Au13Cu2 [P-1]
functional: GGA-PBEsol
average volume per atom: 16 Å³/atom

YScPt [P-62m], (10-10) surface, 6.1 Å film
functional: PET-OMAD-S (machine-learned potential)
surface energy γ: 1.3 J m-2

cubic perovskite CsSrF3, potassium incorporated on the strontium sublattice (K_{Sr}), 1 out of 8
functional: r2SCAN+D3(BJ)
total spin magnetic moment of the cell: 0.977 Bohr magnetons
maximum local spin moment: 0.158 Bohr magnetons

Ti2Mo2Ru(110) surface [I4/mmm], 6.5 Å thin film
functional: rMS-RPBEl
work function φ: 4.4 eV

NiAgF2(11-20) surface [R-3m], 7.3 Å thin film
functional: r²SCAN
maximum local spin moment: 1.742 Bohr magnetons

Cu7GaSi2 [I4/mmm], lithium incorporated on the gallium sublattice (Li_{Ga}), 1 out of 5
functional: GGA-PBEsol
substitution energy E_sub: 0.2 eV

ZrAg5(110) surface [P4/mmm], 4.1 Å thin film
functional: HISS
remark: doubtful
electronic density of states near the Fermi level (within about 0.2 eV): 0.640 states/eV per atom

In3Te [R-3m], neutral H interstitial, 28-atom cell, from the pure elements
functional: r²SCAN
defect formation energy: 1.0 eV

RhAlCl6, cobalt incorporated on the rhodium sublattice (Co_{Rh}) in a sheet, 1 out of 4
functional: GAM
theoretical widest band gap in the vicinity of the Fermi level: 1.276 eV
theoretical energy of the lowest unoccupied state relative to the highest occupied state: 1.276 eV

Ba3V2O8 [R-3m], Ru substituting for V, 1 in 8
functional: HSE
remark: doubtful
theoretical widest band gap in the vicinity of the Fermi level: 1.799 eV
experimental value: undoped Ba3V2O8 (R-3m): band gap 3.57 eV (powder, UV-vis diffuse reflectance)

CaLaCuGa(110) surface [F-43m], 12.8 Å thin film
functional: r²SCAN
surface energy γ: 0.8 J m-2

ordered Sn0.25Si0.25Ge0.5 [Pmm2], lead incorporated on the tin sublattice (Pb_{Sn}) (site 3 of 3), 12.5% Pb doping
functional: MS1
theoretical energy of the lowest unoccupied state relative to the highest occupied state: 0.000 eV

AgSbS2 [Pnma], (100) surface, 6.2 Å film
functional: r²SCAN
conduction band minimum below the vacuum level: 5.1 eV

SrRu2P2 [I4/mmm], neutral boron at an interstitial site (B_{i}), 25-atom cell, chemical potentials of the pure elements
functional: HSE
remark: doubtful: it includes the strain energy of another functional's geometry
defect formation energy: 1.4 eV

BaNiGe(100) surface [P4/nmm], 10.3 Å thin film
functional: BEEF-vdW
remark: doubtful: it includes the strain energy of another functional's geometry
surface energy γ: 0.6 J m-2

La2Fe4AsPN2 [Amm2]
functional: r²SCAN
remark: doubtful: two programs disagree under PBEsol
maximum local spin moment: 2.905 Bohr magnetons

SrNiH6(11-20) surface [R-3m], 11.6 Å thin film
functional: HSEsol+SOC
remark: doubtful: it includes the strain energy of another functional's geometry
surface energy γ: 0.6 J m-2

MgHg2Te3 [P3m1], selenium incorporated on the tellurium sublattice (Se_{Te}) (site 3 of 6), 1 out of 18
functional: r2SCAN+D3(BJ)
substitution energy E_sub: -0.3 eV

ordered Zr2.5Ti0.5Zn2(110) surface [P4/mmm], 6.9 Å thin film
functional: GGA-PBEsol
work function φ: 4.1 eV

Fr2TlAlF6 [Fm-3m], silicon incorporated on the aluminum sublattice (Si_{Al}), 1 out of 4
functional: HSE
theoretical widest band gap in the vicinity of the Fermi level: 6.436 eV
theoretical energy of the lowest unoccupied state relative to the highest occupied state: 0.000 eV

ScFe4Ga [F-43m], hafnium incorporated on the scandium sublattice (Hf_{Sc}), 1 out of 4
functional: r²SCAN
lattice constant a: 6.900 Å
average of the 16 shortest interatomic distances from the doping site: 2.889 Å
volumetric strain based on volume per atom: -0.922 %

MgZrCo [Cmcm]
functional: HSE
electronic density of states near the Fermi level (within about 0.2 eV): 0.452 states/eV per atom

ordered Sc3Al0.5Ga0.5O [Fmmm]
functional: HSE03
electronic density of states near the Fermi level (within about 0.4 eV): 0.438 states/eV per atom
GH: 37.94 GPa
isotropic Young's modulus in the Voigt–Reuss–Hill (VRH) scheme: 100.8 GPa
maximum zone-centre vibrational frequency of the computational cell: 524.2 cm-1
alloy formation enthalpy from the Pmmm parent compounds Sc3GaO and Sc3AlO: 1.670 meV atom⁻¹
isotropic Poisson ratio (VRH): 0.328

Zr2TiO6 [P4_2/mnm]
functional: HSE
theoretical bandgap energy: 4.2 eV

LaYSeS(11-20) surface [R3m], 12.1 Å thin film
functional: mBEEF
remark: doubtful: it includes the strain energy of another functional's geometry
surface energy γ: 0.9 J m-2

4Hb-TaSe2, vanadium incorporated on the tantalum sublattice (site 2 of 2), 25% V doping
functional: r2SCAN+D3(BJ)-ATM
remark: doubtful
spin polarization near the Fermi level: 19.27 %
total spin magnetic moment of the cell: 0.378 Bohr magnetons

InNbO4 [C2/c]
functional: MACE-MPA-0 (machine-learned potential)
formation energy per atom: -2.3 eV/atom

PdNi6 [I4/mmm]
functional: GGA-PBEsol
electronic density of states near the Fermi level (within about 0.4 eV): 1.505 states/eV per atom
spin polarization near the Fermi level: -63.60 %
maximum local spin moment: 0.689 Bohr magnetons

Cr [Im-3m], Cu substituting for Cr, 1 in 32
functional: SevenNet-l3i5 (machine-learned potential)
substitution energy E_sub: 0.5 eV

RuIr(11-20) surface [P-6m2], 5.4 Å thin film
functional: r2SCAN+SOC
remark: doubtful: it includes the strain energy of another functional's geometry
surface energy γ: 3.4 J m-2

ZrIn2Ga [I4/mmm]
functional: GGA-PBEsol
B0: 96 GPa

SiSbTe2S [P1]
functional: HSE06+D3(BJ)
remark: doubtful: it includes the strain energy of another functional's geometry
alloy formation enthalpy from the R-3 parent compounds SiSbTe3 and SiSbS3: 15.50 meV atom⁻¹